formula & symmetry & case & experimental value & functional & volume [Å3/atom] \\
\hline
HgAl2S4 & I-4 & - & volume 22.07 Å³/atom (diffraction) & PET-MAD-S 1.6 (machine-learned potential) & 22.8 \\
chalcopyrite cadmium silicon arsenide & #122 & - & - & PET-OMAD-S (machine-learned potential) & 23.7 \\
B3 aluminum arsenide & - & -0.8% axial strain in the [001] direction & unstrained AlAs (F-43m): volume 22.67 Å³/atom (diffraction) & PBE+D3 & 23.1 \\
zinc-blende aluminium phosphide & - & - & - & GFN1-xTB (tight binding) & 21.5 \\
β-tin & - & biaxial ε$_∥$ = +1.6%, (001) plane & unstrained Sn (I41/amd): volume 27.06 Å³/atom (298 K, diffraction) & PET-OMAD-S (machine-learned potential) & 27.4 \\
face-centered cubic aluminum & - & 2.5 GPa & Al (Fm-3m) at ambient pressure: volume 16.60 Å³/atom (diffraction) & PBE & 16.0 \\
AlTiN & #119 & - & - & PBEsol & 11.7 \\
ZnBeS$_2$ & #115 & +0.5% axial strain in the [100] direction & - & r2SCAN & 16.9 \\